Computed values

Mo4SSe4Te3 in P3m1; PBE+D3(BJ) (remark: without LO-TO splitting); highest phonon wavenumber at q = 0 (without LO–TO splitting): 406 1/cm
YBiSc₈Ga₂N₁₂ in C2/m; r2SCAN+SOC; electronic density of states near the Fermi level (within about 0.4 eV): 0.110 states/eV per atom
gamma-GaSe; GW (G0W0@PBE); calculated VBM–CBM gap: 1.7 eV; vs experimental value: band gap 2.1 eV (Photoluminescence)
hexagonal LiO in P63/mmc, +1% uniaxial strain along [11-20]; PBEsol (remark: doubtful); orientationally averaged effective hole mass (harmonic average): 2.653 m_e
alpha-quartz SiO₂, under uniaxial strain of -1% in the [0001] direction; non-SCC DFTB (tight binding); volume per atom: 12 Å3/atom; vs experimental value: unstrained SiO2 (P3221): volume 12.56 Å³/atom (diffraction)
Fe₂Co₃Pt₃ in P-4m2; r2SCAN; net magnetic moment μ: 1.6 μB/atom
Ca₂Co₃P₄ in I4/mmm; PBE; volume per atom: 15 Å3/atom
WMo3S8 in Pmm2, -1.2% biaxial strain in the (010) plane; PBE+D3(BJ); volume per atom: 17 Å3/atom
InAl₂BP₄ in P3m1, under uniaxial strain of +1.5% in the [0001] direction; GFN1-xTB (tight binding) (remark: without LO-TO splitting); highest phonon wavenumber at q = 0 (without LO–TO splitting): 628 1/cm
BaPbHf₂O₆ in P4/mmm; MS2; average electron effective mass: 0.77 m_e
YSc₂Al₂N₅ in R-3m; PBEsol; Θ_D (elastic): 800.2 K
CaMnZn in P4/nmm; LDA; electronic density of states near the Fermi level (within about 0.2 eV): 0.767 states/eV per atom; spin polarization ratio near the Fermi energy: -44.88 %; maximum site-projected spin moment: 3.252 μ_B
Cs₂RbBiF₆ in Fm-3m; HSE06@PBE; calculated smallest direct gap: 6.293 eV
SnSeTe, two-dimensional crystal; PBEsol (remark: doubtful); work function: 4.9 eV
NbMo₃S₈ in Pmm2, +1.2% (010) biaxial strain; r2SCAN+D3(BJ); electronic density of states near the Fermi level (within about 0.4 eV): 0.217 states/eV per atom; energy difference ΔE with respect to the unstrained lattice: 4.086 meV atom⁻¹; mean in-plane stress (negative in compression): 3.203 GPa
ScGa₂AlN₄ in P3m1, +3.6% (0001) biaxial strain; PET-OMat-S (machine-learned potential); volume per atom: 13 Å3/atom
Pb₆SeTe₅ in P2/m, +3% shear deformation between [100] and [001]; PBE; average electron effective mass: 0.13 m_e
ordered Sc₀.₇₅Al₀.₂₅N in R-3m, under uniaxial strain of -1% in the [11-20] direction; LDA; volume per atom: 10 Å3/atom
Ni3In2Bi2 in C2/m, -1.2% biaxial strain in the (010) plane; MACE-MPA-0 (machine-learned potential); energy difference ΔE with respect to the unstrained lattice: 1.493 meV atom⁻¹; mean in-plane stress (negative in compression): -1.040 GPa
Heusler Co₂MnGa; PBEsol; net magnetic moment μ: 1.0 μB/atom; vs experimental value: saturation moment per atom 1.012 μB (L21 full Heusler (Cu2MnAl type), magnetometry)
InScAl₄N₆ in Cm; MACE-MPA-0 (machine-learned potential); volume per atom: 12 Å3/atom
zinc-blende CdTe in F-43m, +2% (111) biaxial strain; GW (G0W0@PBE); calculated smallest direct gap: 1.205 eV; vs experimental value: unstrained CdTe (F-43m): band gap 1.45 eV (bulk)
Cs₂Te₃ in Cmc2₁; r2SCAN; ρ: 4.577 g/cc; mean nearest-neighbor separation: 3.222 Å; a: 8.711 Å; b lattice parameter: 12.35 Å; unit-cell edge length c: 8.753 Å; average distance from the Te site to the atoms in its nearest-neighbour shell: 2.797 Å
PbCaO₂ in P-6m2; MACE-MPA-0 (machine-learned potential); elastic stiffness coefficient c44: 19.47 GPa